When C₄H₅Cl₃O₃ (P1̄, no. 2) (at 6 GPa) is calculated with r²SCAN+D3(BJ)-ATM+SOC, the V/N is 10 A^3/atom.
When Ir4Ni5 (I4/mmm) is calculated with r2SCAN, the V/N is 13 A^3/atom.
When ZrSnPtTe₆ (Cm, no. 8) is calculated with PBEsol, the V/N is 28 A^3/atom.
We ran MACE-MPA-0 (machine-learned potential) on Hf₂ZnAl (Pmmm, no. 47) and found that its V/N is 18 A^3/atom.
When Hf₂TaCo₉ (R3̄m, no. 166) (+1.5% biaxial strain in the (0001) plane) is calculated with PET-OMAD-S (machine-learned potential), the V/N is 12 A^3/atom.
We ran PBEsol on W₅Te₈ (C2/m, no. 12) and found that its V/N is 23 A^3/atom.
We ran r2SCAN on SC16 GaAs (Pa3̄, no. 205) (+0.8% biaxial strain in the (001) plane) and found that its V/N is 21 A^3/atom. Experiment gives unstrained GaAs (F-43m) a volume of 22.59 Å³/atom (diffraction).
We ran HSE06 on CsBe₄As₃ (P4/mmm, no. 123) (+1.5% uniaxial strain along [001]) and found that its V/N is 19 A^3/atom.
When Hg₂CdTe₃ (I4/mmm, no. 139) is calculated with MACE-MPA-0 (machine-learned potential), the V/N is 29 A^3/atom.
When C₁₆H₂₂S₈ (P1̄, no. 2) is calculated with HSE06+D3(BJ) (remark: doubtful: the cell isn't fully relaxed), the V/N is 12 A^3/atom.
When GeC₂N₄ (Pn3̄m, no. 224) is calculated with MACE-MPA-0 (machine-learned potential), the V/N is 24 A^3/atom.
We ran rVV10 on Mg₂MnIBr₅ (Cm, no. 8) (spins ferromagnetic) and found that its V/N is 28 A^3/atom.